Relaxed structures from a DFT study of interstitial B in GeSe2 (I-42d)

They can include metastable forms and reference structures, such as a clean host or a free molecule. Learned potentials proposed many of the starting structures, and made any amorphous part.

A periodic cell (BGe16Se32, charge +3), relaxed in r2SCAN+rVV10:
49
Lattice="-11.5864 0 0 0 -11.5864 0 -5.7932 -5.7932 9.6418" pbc="T T T"
B -2.89 -2.906 0.001
Ge -0.084 -5.73 0.113
Ge -5.692 -0.061 0.101
Se -10.291 -10.322 1.23
Se -4.24 -10.133 1.171
Se -1.542 -7.239 1.179
Se -7.096 -7.065 1.215
Se -4.099 -4.19 1.215
Se -1.682 -1.625 1.219
Se -7.144 -1.503 1.238
Se -10.213 -4.295 1.253
Ge -5.737 -8.68 2.338
Ge -11.647 -8.698 2.356
Ge -11.686 -3.029 2.57
Ge -5.673 -2.764 2.559
Se -7.257 -10.138 3.422
Se -10.138 -7.236 3.443
Se -10.231 -13.073 3.641
Se -13.042 -10.135 3.611
Se -4.335 -7.247 3.598
Se -7.128 -4.296 3.64
Se -4.258 -12.959 3.8
Se -13.094 -4.427 3.814
Ge -8.682 -8.681 4.62
Ge -8.681 -14.476 4.816
Ge -2.907 -8.692 4.817
Ge -14.477 -14.485 5.013
Se -10.202 -10.06 5.83
Se -7.161 -7.301 5.827
Se -7.282 -12.935 6.008
Se -4.351 -10.142 6.023
Se -13.056 -7.261 6.038
Se -10.088 -4.438 5.988
Se -13.03 -13.043 6.203
Se -4.348 -4.336 6.198
Ge -8.817 -11.476 7.078
Ge -8.562 -5.901 7.075
Ge -14.496 -11.529 7.283
Ge -14.483 -5.849 7.295
Se -12.849 -16.078 8.405
Se -7.294 -16.017 8.39
Se -16.106 -12.892 8.415
Se -10.085 -12.946 8.394
Se -13.041 -10.033 8.448
Se -7.402 -9.899 8.425
Se -9.97 -7.487 8.424
Se -15.925 -7.34 8.475
Ge -11.53 -11.486 9.524
Ge -5.862 -5.888 9.535

A periodic cell (BGe16Se32, charge +1), relaxed in r2SCAN+rVV10 with forces of up to 0.14 eV/Å left:
49
Lattice="-11.5864 0 0 0 -11.5864 0 -5.7932 -5.7932 9.6418" pbc="T T T"
Ge -5.833 -5.788 0.005
Ge -11.6 -5.753 0.112
Se -10.326 -10.262 0.865
Se -6.993 -1.524 0.915
Se -4.296 -10.093 1.125
Se -1.252 -1.242 1.056
Se -7.261 -7.252 1.2
Se -1.42 -7.313 1.233
Se -4.373 -4.373 1.234
Ge -9.509 -1.177 1.311
Se -10.185 -4.317 1.409
Ge -5.81 -8.727 2.349
Ge -11.605 -8.827 2.405
Ge -5.745 -2.909 2.465
Ge -11.722 -2.823 2.484
Se -7.267 -10.219 3.497
Se -4.38 -12.943 3.585
Se -10.146 -7.382 3.568
Se -4.36 -7.313 3.58
Se -13.184 -4.282 3.607
Se -7.335 -4.244 3.572
Se -13.063 -10.207 3.659
Se -10.381 -13.028 4.019
Ge -3.002 -14.414 4.84
Ge -8.65 -8.768 4.771
Ge -2.916 -8.71 4.827
Ge -8.677 -14.434 4.951
Se -7.162 -7.297 5.879
Se -13.095 -7.199 6.011
Se -10.015 -4.445 6.043
Se -4.443 -4.283 6.018
Se -13.141 -13.028 6.086
Se -10.072 -10.131 6.077
Se -4.393 -10.096 6.061
Se -7.21 -13.039 6.152
Ge -8.543 -5.9 7.205
Ge -14.555 -5.74 7.168
Ge -8.661 -11.564 7.325
Ge -14.543 -11.533 7.273
Se -10.119 -7.267 8.333
Se -13.07 -15.894 8.366
Se -13.05 -10.12 8.44
Se -16.174 -7.032 8.417
Se -7.156 -16.128 8.541
Se -15.939 -12.953 8.539
Se -10.146 -13.006 8.466
Se -7.247 -10.108 8.552
Ge -11.445 -17.241 9.427
B -5.86 -5.763 9.511

A periodic cell (BGe16Se32, charge -1), relaxed in r2SCAN+rVV10 with forces of up to 0.19 eV/Å left:
49
Lattice="-11.5864 0 0 0 -11.5864 0 -5.7932 -5.7932 9.6418" pbc="T T T"
Ge -5.754 -11.538 0.088
B -10.416 -11.354 0.133
Ge -5.84 -5.808 0.053
Ge -0.783 -11.468 0.673
Se -9.521 -9.788 0.752
Se -1.802 -1.979 0.908
Se -10.227 -4.33 1.136
Se -1.319 -7.347 1.179
Se -4.365 -4.344 1.213
Se -7.22 -1.426 1.24
Se -7.237 -7.241 1.317
Se -4.37 -10.117 1.374
Ge -11.252 -8.787 2.126
Ge -11.751 -2.974 2.34
Ge -5.803 -2.899 2.435
Ge -5.774 -8.62 2.592
Se -12.747 -10.46 2.823
Se -10.32 -13.067 3.533
Se -7.295 -4.358 3.555
Se -4.428 -13.038 3.708
Se -7.222 -10.141 3.727
Se -10.167 -7.354 3.657
Se -13.08 -4.391 3.696
Se -4.334 -7.264 3.812
Ge -8.826 -2.951 4.695
Ge -14.49 -14.446 4.845
Ge -14.333 -8.916 4.814
Ge -8.686 -8.728 4.903
Se -7.405 -13.099 5.936
Se -13.135 -12.816 5.908
Se -12.913 -7.144 5.879
Se -10.232 -4.434 5.892
Se -10.228 -10.128 6.051
Se -7.279 -7.232 6.1
Se -4.222 -4.292 6.173
Se -4.428 -9.848 6.375
Ge -8.839 -11.693 7.192
Ge -14.615 -11.486 7.232
Ge -14.204 -5.752 7.157
Ge -8.782 -5.774 7.228
Se -16.019 -13.016 8.347
Se -7.377 -10.242 8.347
Se -12.826 -15.855 8.401
Se -10.205 -13.096 8.512
Se -13.072 -10.161 8.494
Se -10.171 -7.224 8.481
Se -15.733 -6.958 8.546
Se -7.518 -15.893 8.556
Ge -5.849 -11.588 9.564

A periodic cell (BGe16Se32, atomic moments summing to 0.7 μB), relaxed in r2SCAN+rVV10 with forces of up to 0.14 eV/Å left:
49
Lattice="-11.5864 0 0 0 -11.5864 0 -5.7932 -5.7932 9.6418" pbc="T T T"
Ge -5.835 -5.798 0.015
Ge -5.784 -11.555 0.066
B -10.484 -11.328 0.24
Ge -0.86 -11.427 0.792
Se -9.541 -9.779 0.83
Se -1.815 -1.941 1.037
Se -10.195 -4.343 1.109
Se -1.271 -7.308 1.195
Se -7.283 -7.227 1.214
Se -4.388 -4.357 1.218
Se -4.413 -10.108 1.342
Se -7.246 -1.411 1.251
Ge -11.217 -8.71 2.208
Ge -11.722 -3.016 2.352
Ge -5.818 -2.898 2.427
Ge -5.854 -8.624 2.496
Se -12.684 -10.407 2.978
Se -10.254 -13.109 3.495
Se -7.272 -4.367 3.581
Se -4.402 -13.076 3.697
Se -7.238 -10.096 3.738
Se -10.123 -7.239 3.683
Se -4.386 -7.182 3.651
Se -13.077 -4.444 3.668
Ge -2.894 -8.724 4.737
Ge -8.782 -2.95 4.724
Ge -2.904 -2.931 4.825
Ge -8.678 -8.66 4.918
Se -13.047 -12.978 5.944
Se -10.192 -4.394 5.949
Se -7.374 -13.102 5.959
Se -10.189 -10.131 6.025
Se -12.984 -7.304 6.009
Se -4.376 -10.032 6.095
Se -4.277 -4.378 6.097
Se -7.279 -7.192 6.157
Ge -8.8 -11.668 7.192
Ge -14.5 -11.543 7.16
Ge -14.313 -5.797 7.212
Ge -8.771 -5.744 7.296
Se -12.842 -15.901 8.33
Se -15.962 -13.008 8.282
Se -7.311 -10.229 8.334
Se -13.06 -10.158 8.442
Se -10.2 -13.07 8.475
Se -10.199 -7.227 8.467
Se -7.501 -15.863 8.627
Se -15.848 -6.948 8.636
Ge -5.803 -11.598 9.529

A periodic cell (BGe16Se32, charge +2, atomic moments summing to 0.7 μB), relaxed in r2SCAN+rVV10 with forces of up to 0.13 eV/Å left:
49
Lattice="-11.5864 0 0 0 -11.5864 0 -5.7932 -5.7932 9.6418" pbc="T T T"
Ge -11.563 -5.765 0.042
Se -10.366 -10.262 0.89
Se -6.996 -1.588 0.91
Se -1.375 -1.214 1.071
Se -4.316 -10.106 1.179
Se -1.391 -7.308 1.19
Se -7.247 -7.241 1.208
Se -4.359 -4.351 1.194
Se -10.195 -4.272 1.346
Ge -9.391 -1.039 1.331
Ge -5.815 -8.704 2.39
Ge -11.808 -2.848 2.365
Ge -11.609 -8.768 2.455
Ge -5.727 -2.979 2.514
Se -7.257 -10.205 3.548
Se -4.367 -12.993 3.608
Se -10.116 -7.332 3.569
Se -4.355 -7.275 3.588
Se -13.131 -4.321 3.619
Se -7.334 -4.319 3.578
Se -13.045 -10.181 3.682
Se -10.294 -13.043 3.786
Ge -2.973 -14.466 4.848
Ge -8.665 -8.755 4.799
Ge -2.927 -8.694 4.829
Ge -8.64 -14.469 4.93
Se -7.188 -7.283 5.941
Se -13.087 -13.067 6.048
Se -10.06 -4.392 6.043
Se -7.206 -13.013 6.085
Se -10.098 -10.148 6.064
Se -4.367 -10.12 6.053
Se -13.119 -7.212 6.07
Se -4.442 -4.296 6.06
Ge -14.499 -11.564 7.237
Ge -8.584 -5.855 7.221
Ge -14.565 -5.746 7.219
Ge -8.673 -11.578 7.3
Se -10.172 -7.233 8.322
Se -13.128 -15.868 8.431
Se -13.019 -10.142 8.405
Se -7.155 -16.094 8.538
Se -15.915 -12.992 8.488
Se -10.12 -13.035 8.473
Se -7.239 -10.125 8.507
Se -16.197 -7.05 8.543
Ge -11.475 -17.206 9.447
Ge -11.608 -11.6 9.63
B -5.94 -5.767 9.576

A periodic cell (BGe16Se32, charge -3), relaxed in r2SCAN+rVV10 with forces of up to 0.10 eV/Å left:
49
Lattice="-11.5864 0 0 0 -11.5864 0 -5.7932 -5.7932 9.6418" pbc="T T T"
Ge -5.696 -5.806 0.022
Ge -11.584 -5.792 0.127
Se -9.099 -10.193 0.453
Se -1.847 -1.699 0.848
Se -4.197 -4.343 1.127
Se -1.362 -7.386 1.235
Se -7.163 -7.269 1.183
Se -7.138 -1.353 1.165
Se -4.26 -10.17 1.285
Se -10.274 -4.203 1.334
B -10.752 -10.793 1.395
Ge -11.595 -9.093 2.337
Ge -5.682 -2.89 2.326
Ge -11.759 -2.518 2.257
Ge -5.747 -8.716 2.43
Se -10.415 -12.213 2.865
Se -10.211 -7.497 3.49
Se -4.297 -12.986 3.59
Se -6.963 -4.351 3.595
Se -7.165 -10.195 3.654
Se -4.377 -7.237 3.662
Se -12.866 -4.043 3.748
Se -13.174 -10.117 3.818
Ge -8.774 -2.849 4.357
Ge -8.71 -8.781 4.771
Ge -14.513 -14.378 4.921
Ge -14.48 -8.545 4.995
Se -9.992 -4.56 5.62
Se -7.258 -13.205 5.963
Se -7.247 -7.399 5.996
Se -13.054 -12.931 6.11
Se -10.071 -10.239 6.065
Se -4.349 -10.09 6.128
Se -13.266 -6.993 6.244
Se -4.353 -4.178 6.165
Ge -8.722 -5.849 7.05
Ge -8.592 -11.746 7.165
Ge -14.46 -11.464 7.336
Ge -14.675 -5.443 7.802
Se -12.477 -15.866 8
Se -16.293 -7.193 8.193
Se -7.406 -15.952 8.311
Se -10.112 -13.08 8.423
Se -7.222 -10.269 8.423
Se -10.121 -7.274 8.37
Se -12.941 -10.086 8.527
Se -15.81 -12.93 8.606
Ge -11.472 -17.31 9.546
Ge -6.133 -5.893 9.594

A periodic cell (BGe16Se32, charge -2, atomic moments summing to 0.7 μB), relaxed in r2SCAN+rVV10:
49
Lattice="-11.5864 0 0 0 -11.5864 0 -5.7932 -5.7932 9.6418" pbc="T T T"
Ge -11.396 -6.055 0.04
Ge -0.186 -0.041 0.065
B -11.047 -3.303 0.507
Se -4.391 -4.388 1.024
Se -10.225 -10.157 1.143
Se -7.198 -1.396 1.064
Se -1.429 -7.376 1.171
Se -9.849 -4.772 1.25
Se -4.342 -10.099 1.312
Se -7.304 -7.247 1.341
Se -1.807 -0.924 1.49
Ge -11.824 -2.549 2.238
Ge -5.793 -2.9 2.26
Ge -11.622 -8.779 2.466
Ge -5.826 -8.687 2.496
Se -13.013 -4.246 3.432
Se -4.41 -13.058 3.538
Se -7.228 -4.298 3.487
Se -10.205 -12.946 3.574
Se -7.243 -10.179 3.67
Se -10.155 -7.359 3.663
Se -4.382 -7.216 3.677
Se -13.099 -10.097 3.763
Ge -2.93 -2.949 4.69
Ge -8.734 -2.836 4.676
Ge -8.764 -8.827 4.918
Ge -14.478 -8.58 4.937
Se -10.117 -4.42 5.806
Se -13.09 -13.052 5.872
Se -4.298 -4.379 5.922
Se -7.411 -13.091 6.043
Se -4.351 -10.137 6.008
Se -7.277 -7.32 6.01
Se -10.177 -10.231 6.12
Se -13.059 -7.16 6.131
Ge -14.538 -11.685 7.15
Ge -8.668 -5.751 7.117
Ge -14.518 -5.717 7.452
Ge -8.703 -11.627 7.561
Se -7.102 -15.939 8.22
Se -16.011 -13.239 8.165
Se -12.866 -15.745 8.336
Se -10.426 -13.218 8.328
Se -13.079 -10.264 8.356
Se -10.1 -7.112 8.415
Se -16.148 -7.572 8.889
Se -6.743 -9.926 8.956
Ge -11.549 -17.229 9.597
Ge -11.677 -11.724 9.605

A periodic cell (BGe16Se32, charge -2, atomic moments summing to 0.7 μB), relaxed in r2SCAN+rVV10:
49
Lattice="-11.5864 0 0 0 -11.5864 0 -5.7932 -5.7932 9.6418" pbc="T T T"
Ge -0.393 -11.599 0.041
Ge -0.058 -5.899 0.061
Ge -5.85 -5.795 0.076
Se -3.559 -10.391 0.553
Se -10.421 -10.216 1.232
Se -10.171 -4.43 1.193
Se -4.3 -4.352 1.199
Se -6.951 -1.269 1.286
Se -7.293 -7.086 1.356
Se -1.556 -7.148 1.419
Se -1.543 -1.659 1.372
Ge -5.794 -8.93 2.101
Ge -5.683 -2.902 2.44
Ge -11.713 -8.703 2.499
Ge -11.578 -3.009 2.459
Se -7.456 -10.16 3.489
Se -10.098 -13.119 3.56
Se -4.535 -7.35 3.61
Se -7.163 -4.33 3.616
Se -4.285 -13.073 3.728
Se -10.259 -7.296 3.716
Se -13.125 -10.107 3.771
Se -12.979 -4.394 3.783
Ge -8.725 -8.761 4.798
Ge -8.672 -2.956 4.819
Ge -14.392 -14.485 4.934
Ge -3.094 -8.655 4.861
Se -7.313 -12.85 5.836
Se -7.223 -7.308 5.918
Se -10.212 -10.187 6.048
Se -10.058 -4.451 5.976
Se -4.422 -10.212 6.089
Se -13.202 -7.325 6.148
Se -4.276 -4.349 6.085
Se -13.022 -13.01 6.169
Ge -8.766 -11.598 7.247
Ge -14.503 -11.544 7.338
Ge -8.687 -6.023 7.258
Ge -14.512 -5.785 7.393
Se -6.965 -14.948 8.015
Se -10.376 -7.52 8.029
Se -15.923 -13.071 8.489
Se -10.14 -13.044 8.528
Se -7.259 -10.229 8.468
Se -13.016 -10.085 8.479
Se -12.924 -16.018 8.566
Se -16.083 -7.135 8.559
B -7.887 -16.502 8.794
Ge -11.228 -5.903 9.48

A periodic cell (BGe16Se32, charge -3), relaxed in r2SCAN+rVV10:
49
Lattice="-11.5864 0 0 0 -11.5864 0 -5.7932 -5.7932 9.6418" pbc="T T T"
Ge -5.893 -11.53 0.135
Ge -11.406 -11.679 0.17
Se -1.849 -7.131 0.507
Se -4.109 -4.77 0.504
Se -4.424 -10.063 1.31
Se -1.352 -1.542 1.292
Se -10.21 -4.544 1.387
Se -7.345 -1.202 1.445
Se -9.908 -10.467 1.479
Se -7.389 -7.1 1.458
Ge -11.358 -8.521 2.056
Ge -5.822 -3.03 2.156
Ge -5.827 -8.561 2.483
Ge -11.577 -2.998 2.553
Se -12.822 -9.986 3.486
Se -4.398 -13.116 3.568
Se -4.275 -7.163 3.613
Se -10.089 -7.227 3.743
Se -13.09 -4.407 3.706
Se -7.345 -4.278 3.674
Se -10.22 -13.135 3.84
Se -7.205 -9.987 3.767
Ge -14.313 -8.667 4.665
Ge -3.01 -2.908 4.797
Ge -8.65 -14.496 5
Ge -8.686 -8.563 4.97
Se -4.265 -10.088 5.781
Se -7.148 -12.953 5.948
Se -13.123 -13.056 5.99
Se -13.004 -7.219 6.041
Se -10.019 -10.103 6.128
Se -4.372 -4.396 6.076
Se -7.193 -7.143 6.184
Se -10.078 -4.356 6.271
Ge -14.568 -11.55 7.125
Ge -8.351 -11.341 7.293
Ge -14.468 -5.811 7.274
Ge -8.644 -5.794 7.46
Se -6.718 -9.787 8.091
Se -10.622 -13.304 8.313
Se -13.024 -15.897 8.419
Se -13.2 -10.136 8.429
Se -15.928 -12.948 8.456
Se -15.863 -7.316 8.45
Se -7.127 -16.008 8.675
Se -10.143 -7.203 8.672
B -9.106 -12.099 9.019
Ge -11.83 -11.721 9.537
Ge -5.899 -11.452 9.513

A periodic cell (BGe16Se32, charge +3), relaxed in r2SCAN+rVV10 with forces of up to 0.14 eV/Å left:
49
Lattice="-11.5864 0 0 0 -11.5864 0 -5.7932 -5.7932 9.6418" pbc="T T T"
Ge -0.072 -5.79 0.023
B -0.157 -0.046 0.009
Se -10.567 -10.097 0.936
Se -7.047 -1.624 0.919
Se -7.232 -7.264 1.146
Se -4.309 -4.327 1.12
Se -1.434 -1.22 1.081
Se -4.261 -10.215 1.17
Se -1.555 -7.297 1.159
Se -10.236 -4.355 1.259
Ge -8.942 -11.793 1.764
Ge -5.787 -8.765 2.248
Ge -11.762 -2.837 2.24
Ge -11.782 -8.635 2.536
Ge -5.668 -3.01 2.497
Se -7.362 -10.314 3.422
Se -7.275 -4.387 3.517
Se -4.323 -13.058 3.636
Se -10.129 -13.014 3.567
Se -10.143 -7.288 3.557
Se -4.481 -7.348 3.609
Se -12.975 -4.248 3.678
Se -13.111 -10.136 3.755
Ge -8.794 -8.8 4.763
Ge -14.52 -14.507 4.91
Ge -8.511 -14.495 4.858
Ge -3.019 -8.691 4.915
Se -7.221 -7.389 5.858
Se -7.139 -13.012 6.045
Se -10.173 -10.247 5.992
Se -10.007 -4.346 5.982
Se -13.102 -13.048 6.099
Se -4.453 -10.106 6.137
Se -13.199 -7.194 6.115
Se -4.443 -4.323 6.114
Ge -8.569 -5.901 7.136
Ge -8.676 -11.622 7.23
Ge -14.55 -11.569 7.275
Ge -14.59 -5.733 7.353
Se -10.188 -7.274 8.212
Se -10.13 -13.076 8.401
Se -13.015 -10.155 8.415
Se -7.292 -10.144 8.448
Se -7.098 -16.192 8.461
Se -13.083 -15.862 8.5
Se -15.973 -13.011 8.493
Se -15.955 -7.007 8.96
Ge -11.451 -5.703 9.427
Ge -11.567 -11.618 9.583

A periodic cell (BGe16Se32, atomic moments summing to 0.6 μB), relaxed in r2SCAN+rVV10 with forces of up to 0.12 eV/Å left:
49
Lattice="-11.5864 0 0 0 -11.5864 0 -5.7932 -5.7932 9.6418" pbc="T T T"
Ge -5.819 -5.793 0.007
Ge -11.619 -5.789 0.229
Se -6.876 -1.708 0.816
Se -10.425 -10.228 0.958
Se -4.24 -10.068 1.144
Se -1.325 -1.187 1.076
Se -1.63 -7.363 1.196
Se -7.249 -7.248 1.211
Se -10.099 -3.973 1.226
Se -4.304 -4.457 1.261
Ge -9.305 -1.261 1.282
Ge -11.757 -8.801 2.352
Ge -5.785 -8.716 2.359
Ge -11.698 -2.727 2.437
Ge -5.69 -2.991 2.478
Se -7.274 -10.201 3.472
Se -10.213 -7.372 3.484
Se -4.348 -12.995 3.582
Se -4.367 -7.313 3.643
Se -13.101 -4.273 3.55
Se -7.305 -4.262 3.62
Se -13.075 -10.199 3.746
Se -10.355 -12.982 3.989
Ge -8.715 -8.75 4.711
Ge -2.93 -14.45 4.829
Ge -8.695 -14.426 4.931
Ge -14.524 -8.724 4.896
Se -7.189 -7.322 5.838
Se -10.118 -10.118 6.04
Se -10.033 -4.434 6.033
Se -4.408 -4.276 6.016
Se -13.113 -13.033 6.073
Se -7.22 -13.033 6.13
Se -4.402 -10.107 6.138
Se -13.131 -7.182 6.067
Ge -8.526 -5.883 7.17
Ge -14.568 -5.718 7.242
Ge -14.584 -11.621 7.308
Ge -8.66 -11.524 7.284
Se -10.091 -7.242 8.312
Se -10.169 -12.978 8.396
Se -13.065 -10.171 8.418
Se -7.124 -16.118 8.494
Se -13.083 -15.906 8.475
Se -15.976 -13.024 8.549
Se -7.241 -10.14 8.534
Se -16.195 -7.009 8.467
Ge -11.407 -17.252 9.479
B -5.889 -17.327 9.581

A periodic cell (BGe16Se32, charge -3), relaxed in r2SCAN+rVV10 with forces of up to 0.11 eV/Å left:
49
Lattice="-11.5864 0 0 0 -11.5864 0 -5.7932 -5.7932 9.6418" pbc="T T T"
Ge -11.448 -6.088 0.103
Ge -0.091 -0.14 0.107
B -11.057 -3.36 0.608
Se -4.388 -4.383 1.017
Se -7.18 -1.351 1.008
Se -10.197 -10.177 1.19
Se -4.328 -10.068 1.215
Se -1.468 -7.439 1.216
Se -7.293 -7.253 1.277
Se -9.875 -4.871 1.327
Se -1.769 -0.943 1.517
Ge -5.772 -2.84 2.209
Ge -11.823 -2.586 2.313
Ge -5.809 -8.69 2.431
Ge -11.63 -8.816 2.497
Se -7.224 -4.278 3.372
Se -4.409 -12.975 3.466
Se -13.047 -4.228 3.509
Se -7.243 -10.186 3.591
Se -4.388 -7.22 3.635
Se -10.218 -12.969 3.652
Se -10.156 -7.359 3.658
Se -13.12 -10.102 3.808
Ge -8.696 -2.875 4.653
Ge -2.982 -2.872 4.678
Ge -8.742 -8.833 4.875
Ge -14.496 -8.546 4.963
Se -10.045 -4.475 5.802
Se -4.358 -4.295 5.829
Se -13.146 -12.995 5.898
Se -7.38 -13.128 6.006
Se -4.406 -10.095 6.024
Se -7.228 -7.385 6.019
Se -10.151 -10.239 6.059
Se -13.167 -7.074 6.146
Ge -8.611 -5.811 7.126
Ge -14.597 -11.637 7.179
Ge -8.632 -11.592 7.5
Ge -14.701 -5.615 7.526
Se -7.03 -16.039 8.249
Se -12.805 -15.717 8.196
Se -16.042 -13.224 8.185
Se -10.399 -13.151 8.267
Se -13.104 -10.214 8.357
Se -10.106 -7.147 8.379
Se -6.793 -9.944 9.127
Se -16.011 -7.693 9.128
Ge -11.553 -17.191 9.493
Ge -11.673 -11.696 9.558

A periodic cell (BGe32Se64, charge +3), relaxed in r2SCAN+rVV10:
97
Lattice="0 -11.5864 -9.6418 -11.5864 0 -9.6418 11.5864 0 -9.6418" pbc="T T T"
Ge -0.013 -8.744 -26.515
Se -1.406 -10.11 -25.173
Se -1.473 -7.089 -22.944
Se -4.326 -10.053 -22.827
Se 1.494 -10.107 -22.835
Ge 2.85 -5.783 -21.71
Ge -2.89 -11.516 -21.62
Se 4.616 -10.28 -20.589
Se 1.181 -7.098 -20.592
Se -7.338 -10.12 -20.464
Se -1.396 -10.086 -20.473
Se -4.24 -7.17 -20.508
Se -1.61 -4.093 -20.504
Ge -5.841 -11.535 -19.29
Ge 0.06 -11.529 -19.284
Ge 5.738 -5.848 -19.286
Ge -0.071 -5.709 -19.177
Se -4.379 -10.044 -18.151
Se 1.475 -10.037 -18.106
Se 4.324 -7.34 -18.106
Se -4.092 -4.17 -18.071
Se 1.383 -4.245 -18.072
Se -1.692 -1.619 -18.067
Se -10.277 -10.403 -17.998
Se 7.298 -10.212 -18.008
Se -1.493 -7.156 -17.999
Se -7.095 -6.981 -18
Ge 5.779 -8.737 -16.87
Ge -5.776 -8.64 -16.872
Ge 0.022 -8.641 -16.867
Ge -0.11 -3.031 -16.717
Ge -5.675 -2.763 -16.72
Se -7.272 -10.097 -15.756
Se -1.46 -10.121 -15.76
Se -10.109 -7.284 -15.753
Se 7.257 -7.256 -15.758
Se 4.265 -4.33 -15.744
Se 4.36 -10.159 -15.627
Se 1.44 -7.222 -15.619
Se -7.09 -4.316 -15.645
Se 1.299 -1.476 -15.635
Se -4.385 -7.271 -15.529
Se -1.523 -4.423 -15.467
Se -4.266 -1.369 -15.467
Ge -8.688 -8.69 -14.474
Ge 2.902 -8.691 -14.463
Ge 8.672 -8.633 -14.45
Ge -8.631 -2.876 -14.489
Ge 2.845 -2.916 -14.483
Ge -2.873 -8.745 -14.448
Ge -2.892 -2.894 -14.25
Se 7.17 -4.261 -13.455
Se -10.102 -4.393 -13.414
Se 4.317 -1.401 -13.409
Se -4.311 -10.291 -13.301
Se 1.434 -10.149 -13.301
Se 4.367 -7.231 -13.303
Se -7.279 -7.268 -13.202
Se -1.463 -7.325 -13.183
Se 1.469 -4.326 -13.169
Se -7.254 -1.467 -13.175
Se -4.348 -4.368 -13.124
Se -1.439 -1.416 -13.129
Ge 8.566 -5.676 -12.212
Ge 2.853 -11.574 -12.062
Ge 2.945 -5.812 -12.059
Ge 2.95 -0.011 -12.065
Ge -2.901 -5.863 -11.978
Se -1.542 -10.213 -10.862
Se 4.431 -4.294 -10.936
Se 7.418 -1.694 -10.864
Se -10.216 -1.508 -10.94
Se -4.396 -7.292 -10.834
Se 1.544 -7.266 -10.826
Se -7.338 -4.385 -10.785
Se -1.437 -4.419 -10.806
Se -4.353 -1.376 -10.809
Se 1.548 -1.407 -10.783
Ge 5.882 -5.715 -9.76
Ge 11.51 -0.086 -9.76
Ge 0.052 -5.848 -9.649
B 8.696 -2.894 -9.644
Ge 5.878 -0.079 -9.536
Se -1.41 -7.338 -8.509
Se -4.42 -4.359 -8.487
Se 1.496 -4.392 -8.463
Se -7.287 -1.401 -8.46
Se -1.37 -1.428 -8.482
Se 4.421 -1.536 -8.424
Ge -5.86 -2.895 -7.309
Ge 0.07 -2.898 -7.311
Se -1.419 -4.352 -6.17
Se -4.372 -1.443 -6.163
Se 1.532 -1.463 -6.104
Ge -2.893 -2.898 -5.043
Se -1.365 -1.531 -3.823
Ge -2.757 -0.117 -2.575

A periodic cell (BGe32Se64, charge +1), relaxed in r2SCAN+rVV10:
97
Lattice="0 -11.5864 -9.6418 -11.5864 0 -9.6418 11.5864 0 -9.6418" pbc="T T T"
Ge 0.027 -8.84 -26.554
Se -1.442 -10.206 -25.308
Ge -2.832 -8.675 -24.124
Se -4.28 -10.122 -22.933
Se 1.488 -10.136 -22.867
Se -1.402 -7.215 -22.925
Ge -2.834 -11.553 -21.726
Ge -2.858 -5.795 -21.699
Ge 2.885 -5.822 -21.715
Ge 2.925 -11.579 -21.647
Se -7.291 -10.093 -20.501
Se -1.399 -10.131 -20.498
Se 4.381 -10.148 -20.464
Se -4.308 -7.227 -20.492
Se -1.448 -4.329 -20.47
Se 1.451 -7.215 -20.443
Ge -5.676 -11.424 -19.413
Ge 0.022 -11.576 -19.265
Ge -5.755 -5.795 -19.271
Ge 0.008 -5.752 -19.27
Ge 5.784 -5.824 -19.282
Se -10.296 -10.281 -18.448
Se -1.245 -1.227 -18.221
Se 7.26 -10.154 -18.077
Se -4.279 -10.096 -18.076
Se 1.459 -10.132 -18.055
Se -7.203 -7.254 -18.084
Se -1.425 -7.199 -18.058
Se 4.366 -7.249 -18.04
Se -4.334 -4.356 -18.046
Se 1.41 -4.297 -17.961
Ge 2.055 -1.219 -18.021
Ge -5.767 -8.684 -16.868
Ge 0.01 -8.675 -16.875
Ge 5.823 -8.714 -16.869
Ge -5.787 -2.902 -16.861
Ge 5.87 -2.99 -16.798
Ge -0.151 -2.863 -16.843
Se -10.089 -7.38 -15.781
Se -7.212 -10.178 -15.716
Se -1.441 -10.125 -15.688
Se 4.362 -10.136 -15.663
Se 7.281 -7.266 -15.684
Se 1.459 -7.229 -15.686
Se -1.586 -4.335 -15.703
Se 4.245 -4.315 -15.718
Se -4.36 -1.444 -15.651
Se -4.336 -7.274 -15.62
Se -7.223 -4.338 -15.638
Se 1.231 -1.493 -15.334
Ge -8.654 -8.748 -14.483
Ge 2.921 -8.666 -14.496
Ge -2.866 -8.712 -14.429
Ge -2.967 -2.897 -14.417
Ge 2.913 -2.893 -14.353
Se 1.445 -10.077 -13.293
Se -7.251 -7.258 -13.287
Se 4.373 -7.232 -13.294
Se -10.146 -4.378 -13.279
Se 7.279 -4.355 -13.263
Se -4.264 -10.178 -13.209
Se -1.436 -7.244 -13.235
Se -4.366 -4.357 -13.186
Se 1.485 -4.383 -13.213
Se -7.302 -1.468 -13.205
Se -1.459 -1.519 -13.214
Se 4.376 -1.44 -13.215
Ge 2.851 -11.543 -12.093
Ge -2.896 -5.82 -12.028
Ge 2.939 -5.834 -12.029
Ge 8.754 -0.055 -12.004
Se 7.239 -1.482 -10.86
Se -4.324 -1.382 -10.915
Se -10.415 -1.229 -10.914
Se -4.345 -7.26 -10.826
Se 1.475 -7.261 -10.833
Se -7.26 -4.392 -10.849
Se -1.457 -4.397 -10.792
Se 4.35 -4.376 -10.812
Se 1.466 -1.434 -10.824
Se -1.369 -10.304 -10.723
B -0.077 -11.542 -9.782
Ge 0.023 -5.833 -9.621
Ge 5.829 -0.023 -9.636
Se -6.982 -1.532 -8.647
Se -1.387 -7.347 -8.453
Se -4.328 -4.37 -8.456
Se 1.45 -4.373 -8.42
Se -1.431 -1.447 -8.449
Se 4.372 -1.445 -8.422
Ge 0.003 -2.906 -7.247
Se -1.458 -4.347 -6.064
Se -4.368 -1.465 -5.988
Se 1.441 -1.469 -6.031
Ge -2.868 -2.91 -4.823
Ge 2.877 -2.914 -4.823
Se -1.419 -1.452 -3.667
